Crystal  Method  Atomic volume [A^3/atom]  lab value
Al (aluminum)  PET-OMAD-S (machine-learned potential)  16.2  volume = 16.60 Å³/atom (diffraction)
PbFCl-type SrFBr  PET-MAD-S 1.6 (machine-learned potential)  22.1  -